{"formula": "Cu2ScAlO4", "sg": "C2/m", "xc": "SevenNet-0+D3(BJ) (machine-learned potential)", "remark": "without LO-TO splitting", "highest Γ-point phonon frequency [cm^-1]": 704}
{"formula": "TiCrP", "sg": "No. 189", "case": "P = 10 GPa", "xc": "DFT-r2SCAN", "unit-cell edge length a [Å]": 6.301, "unit-cell edge length c [Å]": 3.175, "density [g/cm^3]": 5.970, "mean NN distance [Å]": 2.363, "minimum distance from P to its nearest neighbors [Å]": 2.258, "maximum distance from P to its first-shell neighbors [Å]": 2.488, "experiment": "TiCrP (P-62m) at ambient pressure: a = 6.4, c = 3.29 Å (diffraction)"}
{"formula": "NiAg₉", "sg": "No. 187", "xc": "DFT-r2SCAN", "density of states within about 0.2 eV of the Fermi energy [states/eV per atom]": 0.397, "spin polarization ratio near the Fermi energy [%]": -25.50, "maximum local spin moment [Bohr magnetons]": 0.535}
{"formula": "Ba2TiSnO6", "sg": "Pmm2", "case": "+1% biaxial strain in the (010) plane, other dimensions held", "xc": "rigid-ion Morse (force field)", "remark": "doubtful", "energy difference ΔE with respect to the unstrained lattice [meV atom⁻¹]": 2.883, "mean in-plane stress (negative in compression) [GPa]": 3.339}
{"formula": "Cd6S2SeTe3", "sg": "Cm", "xc": "DFT (LDA)", "unit-cell edge length a [Å]": 16.08, "unit cell dimension b [Å]": 4.341, "unit-cell edge length c [Å]": 10.30, "density [g/cm^3]": 5.756, "mean NN distance [Å]": 2.594, "angle β between the conventional lattice vectors a and c [°]": 105.6}
{"formula": "SbTe4", "sg": "P4/mcc", "xc": "DFT-PBEsol", "density [g/cm^3]": 6.760, "mean NN distance [Å]": 2.932, "unit-cell edge length a [Å]": 6.362, "unit-cell edge length c [Å]": 7.672, "Sb-site bond length averaged over the 8 nearest neighbours [Å]": 3.194}
{"formula": "TiTaNb₃Ru₅", "sg": "No. 6", "xc": "DFT-PBE", "unit-cell edge length a [Å]": 6.938, "unit cell dimension b [Å]": 3.098, "unit-cell edge length c [Å]": 7.321, "density [g/cm^3]": 10.71, "mean NN distance [Å]": 2.647, "angle β between the conventional lattice vectors a and c [°]": 93.83}
{"formula": "lonsdaleite Ge", "case": "relaxed from the hexagonal diamond structure", "xc": "Tersoff (force field)", "cell volume per atom [Å³ per atom]": 22.6, "experiment": "Ge (Fd-3m): volume 22.64 Å³/atom (298 K, diffraction)"}
{"formula": "MnFe2CoNi8", "sg": "C2/m", "xc": "DFT-PBE", "minimum distance from Mn to its nearest neighbors [Å]": 2.501, "maximum distance from Mn to its first-shell neighbors [Å]": 2.528}
{"formula": "Ga4PAs3", "sg": "R3m", "case": "-4.5% uniaxial strain along [0001], other dimensions held", "xc": "DFT-PBEsol", "calculated band gap [eV]": 0.37, "experiment": "Ga4PAs3 (alloy, F-43m): band gap 1.72 eV (film, photoluminescence)"}
{"formula": "CsCl-type TiRu", "xc": "PET-OMat-S (machine-learned potential)", "longitudinal wave velocity of the polycrystalline aggregate [km/s]": 6.440, "speed of sound (shear waves, polycrystal) [km/s]": 3.580, "θD from elastic constants [K]": 485.4}
{"formula": "VTi₃Si₄", "sg": "No. 6", "xc": "r2SCAN+rVV10", "density of states within about 0.2 eV of the Fermi energy [states/eV per atom]": 0.507}
{"formula": "InGaAlP₃", "sg": "No. 8", "xc": "PET-OMat-S+D3(BJ) (machine-learned potential)", "cell volume per atom [Å³ per atom]": 21.8}
{"formula": "BiIn₃O₆", "sg": "No. 146", "xc": "RPBE", "conduction-band effective mass [m_0]": 0.86}
{"formula": "NiSi2", "sg": "Fm-3m", "case": "at 4 GPa", "xc": "DFT-PBEsol", "cell volume per atom [Å³ per atom]": 12.7, "experiment": "NiSi2 (Fm-3m) at ambient pressure: volume 13.17 Å³/atom (diffraction)"}
{"formula": "LiBaScTeO6", "sg": "F-43m", "xc": "LDA+U", "cell volume per atom [Å³ per atom]": 11.5}